DFT results

Q: What does evGW0@PBEsol give for SrAsP2 in P-1?
A: The computed Eg (direct) is 1.473 eV.

Task: estimate the HSE06 result for WMo3S6Se2 in Imm2 (at 0.5 GPa).
Answer: computed Eg (direct) 1.500 eV

Task: estimate the HSE06 result for gamma-MgH2 in Pbcn (+1.6% uniaxial strain along [010], other dimensions held).
Answer: computed Eg (direct) 4.964 eV, harmonic average of the effective mass of holes over crystal directions 1.087 m_e, strain-induced change in total energy 0.601 meV atom⁻¹ and σ_uniaxial (tensile > 0) 1.410 GPa

Task: estimate the HSE06 result for MnSe in P-3m1 (-1% biaxial strain in the (0001) plane).
Answer: computed Eg (direct) 2.780 eV, largest local spin magnetic moment μ_spin 4.400 μB and median ħω of optical transitions 6.362 eV
Measurements on MnSe (F-43m) find a band gap of 3.4 eV (film).

Q: What does LDA give for SeO2 in Pmc2_1 (-1% biaxial strain in the (010) plane)?
A: The computed Eg (direct) is 3.819 eV.

Task: estimate the B1WC result for Hg2Zn2STe3 in R3m.
Answer: computed Eg (direct) 0.387 eV

Q: What does HSE06@PBE give for Cs3Cl2Br in P-6m2 (+0.8% uniaxial strain along [0001])?
A: The computed Eg (direct) is 5.666 eV.

Q: What does HSE06 give for Ca5S4Se in C2/m?
A: The computed Eg (direct) is 3.740 eV.